Q: What does r2SCAN give for tetragonal Nb-Zn-Al compound NbZn2Al in No. 131?
A: The net magnetic moment μ is 0.0 μB/atom.

Task: estimate the HSE06 result for monoclinic Mg4InSbTe4 in No. 4.
Answer: volume 34 Å3/atom

Q: What does RPBE give for ReIrGa5Si in C2/m (slab: large)?
A: The energy of hydrogen adsorption with the revised Perdew–Burke–Ernzerhof (RPBE) functional is -0.59 eV, the energy of sulfur adsorption with the revised Perdew–Burke–Ernzerhof (RPBE) functional is -1.28 eV and the ΔE_H* − ΔE_S* (RPBE) is 0.69 eV.

Q: What does r2SCAN give for the (010) surface of NaCaNd3GeS4 in Cm?
A: The surface energy σ is 0.6 J/m².

Q: What does r2SCAN give for NaTiW3Si8N16 in P-6m2?
A: The enthalpy of formation is -1.1 eV/atom.

Task: estimate the the study of doping limits (r2SCAN, against HSE06's band edges) result for tetragonal indium gallium aluminum arsenide In8Ga3AlAs12 in No. 82.
Answer: p-type Fermi-level pinning energy above the valence-band maximum -0.44 eV and upper limit of the Fermi level under n-type doping, measured down from the CBM -0.92 eV

Q: What does r2SCAN give for orthorhombic Co-Os-Ir compound Co3OsIr2 in No. 38?
A: The density is 16.60 g/cm³, the E_hull (compound itself excluded from the hull) is 126 meV/atom, the atomization energy per atom is 5.97 eV/atom and the N(EF) is 0.95 per eV per atom.

Task: estimate the HSE06 result for tetragonal Ca2Ge7O16 in No. 117.
Answer: volume 12 Å3/atom
Experimentally, Ca2Ge7O16 (P-4b2) has a volume of 11.92 Å³/atom (295 K, diffraction).

Q: What does PBEsol give for the (001) surface of orthorhombic scandium ruthenium carbide Sc3RuC4 in No. 71?
A: The surface energy σ is 1.9 J/m².

Q: What does r2SCAN give for the (331) surface of cubic Hf-Mn-Ir compound Hf2MnIr in No. 225 (spin polarisation off)?
A: The work function φ is 4.0 eV.

Q: What does HSE06 give for rhombohedral potassium niobium molybdenum oxide KNb3Mo2O14 in No. 166?
A: The calculated min. direct gap is 3.64 eV, the calculated Eg (with SOC) is 3.60 eV, the density is 3.77 g/cm³ and the E_hull (compound itself excluded from the hull) is -18 meV/atom.

Task: estimate the r2SCAN result for cubic Sc-Co-Al compound Sc3Co2Al in No. 227.
Answer: K0 79 GPa

Q: What does HSEsol give for YGaN2 in Pna21?
A: The enthalpy of formation is -1.1 eV/atom.

Task: estimate the r2SCAN result for orthorhombic U-Ni-Zn compound UNi2Zn3 in No. 44.
Answer: calculated band gap Eg 0.0 eV

Task: estimate the r2SCAN result for monoclinic AcAsS in No. 11.
Answer: net magnetic moment μ 0.0 μB/atom

Task: estimate the r2SCAN result for triclinic gallium niobium oxide Ga2Nb11O18 in No. 2.
Answer: density 5.97 g/cm³, E_hull (compound itself excluded from the hull) 79 meV/atom and atomization energy per atom 6.53 eV/atom

Q: What does r2SCAN+rVV10 give for MgHg4Te5 in I-4m2?
A: The density is 7.06 g/cm³, the E_hull (compound itself excluded from the hull) is 7 meV/atom and the atomization energy per atom is 2.06 eV/atom.

Task: estimate the r2SCAN, harmonic result for orthorhombic NaBa2Y3Ag3Te9 in No. 63.
Answer: lowest optical phonon frequency ω_opt(Γ) in r2SCAN (< 0 if imaginary) 35 cm^-1, frequency of the top phonon branch at Γ at the r2SCAN level, ignoring LO-TO splitting 161 cm^-1, lowest r2SCAN phonon frequency at zone-boundary points q = G/2 (negative if imaginary) 12 cm^-1, frequency of the most unstable phonon mode from r2SCAN (negative, or 0 if all modes are stable) 0 cm^-1, r²SCAN maximum phonon frequency ω_max 168 cm^-1 and phonon DOS centroid (r2SCAN) 93 cm^-1

Task: estimate the r2SCAN+rVV10 result for the (201) surface of tetragonal niobium oxide Nb4O5 in No. 137.
Answer: surface energy σ 1.8 J/m²

Task: estimate the r2SCAN+U+rVV10 result for triclinic Cr5Si2O12 in No. 2.
Answer: volume 11 Å3/atom

Task: estimate the r2SCAN+rVV10 result for hexagonal potassium zinc phosphide KZnP in No. 194 (gap: HSE06, wavelength: 589, thickness: 500).
Answer: calculated Kane energy parameter of the lowest vertical band-to-band transition 4.64 eV

Task: estimate the HSE06 result for monoclinic copper niobium oxide CuNb3O8 in No. 14.
Answer: calculated min. direct gap 1.86 eV
Measurements on it find a smallest direct gap of 1.45 eV (powder, optical absorption edge).

Task: estimate the r2SCAN result for HfMnP in P-62m.
Answer: calculated band gap Eg 0.0 eV

Task: estimate the PBEsol result for tetragonal tantalum thallium telluride Ta5Tl2Te2 in No. 139.
Answer: average surface energy γ_avg of the Wulff particle 0.43 J/m², Wulff area fraction of the main facet family 75 %, equilibrium crystal shape (ECS) flatness 5.8, elongation ratio of the Wulff shape 1 and E_f of a 5 nm nanoparticle 0.004 eV/atom

Q: What does a learned potential, harmonic, on a structure that the potential relaxed and DFT didn't give for Li47TcO23N in Pm?
A: The minimum optical mode frequency at Γ from a machine-learning force field (MLFF, imaginary modes negative) is 37 cm^-1, the maximum phonon frequency at Γ from a machine-learned interatomic potential (no NAC) is 744 cm^-1, the lowest phonon frequency at cell-doubling wavevectors from a machine-learning potential (negative if imaginary) is -43 cm^-1, the imaginary soft-mode frequency from an ML potential (most negative value, 0 if none) is -43 cm^-1 and the upper limit of the phonon spectrum predicted by an ML potential is 752 cm^-1.

Task: estimate the HSE06 result for cubic praseodymium actinium aluminum oxide PrAcAl2O6 in No. 225 (remark: 4f levels left out).
Answer: calculated min. direct gap 4.83 eV

Q: What does r2SCAN+rVV10 give for orthorhombic palladium disulfide (PdS2) in No. 61?
A: The volume is 19 Å3/atom.

Q: What does r2SCAN+rVV10 give for MgNiIn4Al4F30 in P-1 (no spin)?
A: The enthalpy of formation is -3.2 eV/atom.

Task: estimate the r2SCAN+rVV10 result for orthorhombic SiTe3 in No. 62.
Answer: volume 33 Å3/atom

Task: estimate the r2SCAN+rVV10 result for SiS2 in Fdd2.
Answer: minimum CB to CB+1 separation ΔE_min around the CBM 0.00 eV, smallest principal value of the conduction-band effective mass tensor 0.36 m₀, largest principal value of the conduction-band effective mass tensor 7.67 m₀, splitting between the spin-up and spin-down conduction band minima 0.00 eV, vertical energy gap from the conduction band edge to the next band up 0.17 eV and minimum splitting between the top two valence bands near the VBM 0.00 eV

Q: What does r2SCAN give for the (101) surface of orthorhombic Ca4SiTe2 in No. 62?
A: The ionization potential (IP) is 3.2 eV.

Q: What does r2SCAN give for orthorhombic barium aluminum sulfide Ba3Al12S20 in No. 31?
A: The net magnetic moment μ is 0.0 μB/atom.